Simulation summary

Compound; Case; Functional; Calculated E_gap [eV]; lab value
antifluorite dilithium oxide; at 2.5 GPa; GLLB-SC; 9.29; Li2O (Fm-3m) at ambient pressure: band gap 8.0 eV
tetragonal calcium dicarbide; -1.5% strain applied along the [110] axis; PW91; 1.32; -